DFT results

We ran TPSS on PbSb (P6̄m2, hexagonal) (on the lattice of PbBi) and found that its density of states within about 0.2 eV of the Fermi level is 0.601 states/eV per atom and its mean Fermi velocity is 10.37 10⁵ m/s. We ran PW91 on Rb2SnI6 (Fm-3m) (remark: doubtful: the gap is so narrow that the bands may be crossed or inverted) and found that its calculated band gap is 0.12 eV. We ran PBEsol on ordered PtGe₀.₅Si₀.₅ (Pmc2₁, orthorhombic) (+2% biaxial strain in the (001) plane) and found that its volume is 15.9 Å³/atom. When KOs₂S₆ (Fd3̄m, cubic) is calculated with PBE, the lattice constant a is 12.01 Å, the density is 4.693 g/cm³ and the mean distance to the nearest neighbour is 2.469 Å. When ordered W₀.₂₅Mo₀.₇₅Se₀.₅Te₁.₅ (Cm, monoclinic) (-1.5% uniaxial strain along [010], other dimensions held) is calculated with rev-vdW-DF2 (remark: doubtful), the mean electron effective mass is 0.51 m_e. When Nb₂PtNiSi₂ (R3̄m, rhombohedral) (on the lattice of Nb2CoNiSi2) is calculated with PBEsol, the calculated band gap is 0.00 eV. When ordered W₀.₂₅Mo₀.₇₅S₀.₇₅Se₁.₂₅ (P3m1, trigonal) (+2.4% biaxial strain in the (0001) plane) is calculated with PBE+D3(BJ), the mean electron effective mass is 0.77 m_e. We ran PBE on ordered Zr₀.₂₅Hf₀.₇₅Si₂ (Amm2, orthorhombic) and found that its formation energy is -0.59 eV/atom. We ran PBEsol on TiVO₄ (Cmmm, orthorhombic) (-0.5% biaxial strain in the (010) plane) and found that its density of states within about 0.2 eV of the Fermi level is 0.448 states/eV per atom, its spin polarisation near the Fermi level is 95.94 %, its largest spin moment on one atom is 0.728 μB, its energy relative to the unstrained cell is 1.014 meV/atom and its mean in-plane stress, positive in tension is -3.174 GPa. We ran GFN1-xTB (tight binding) on NbW₃S₂Se₆ (Cm, monoclinic) (+0.8% biaxial strain in the (001) plane) and found that its volume is 18.2 Å³/atom. When C (carbon) (Fd3̄m, cubic) (-3% biaxial strain in the (001) plane, other dimensions held) is calculated with GW (G0W0@PBE), the calculated band gap is 5.31 eV. Experiment gives unstrained C (diamond, Fd-3m) a band gap of 5.47 eV (300 K). When NaCl-type potassium hydride is calculated with PBE+D3(BJ), the volume is 21.8 Å³/atom. When it is measured, the volume is 23.15 Å³/atom (diffraction). When InNbO2 (R-3m) is calculated with MACE-MPA-0 (machine-learned potential), the volume is 15.2 Å³/atom. We ran PBEsol on Sn₃Sb₂ (Pn3̄m, cubic) (+2% biaxial strain in the (001) plane) and found that its volume is 35.2 Å³/atom. When H₂Se (dihydrogen selenide) (P4₂nm, tetragonal) is calculated with LDA, the mean electron effective mass is 0.22 m_e. When cubic titanium dioxide (Fm3̄m, cubic) is calculated with WC, the calculated band gap is 1.10 eV. In the lab, TiO2 (phase not stated) shows a band gap of 3.0 eV (bulk).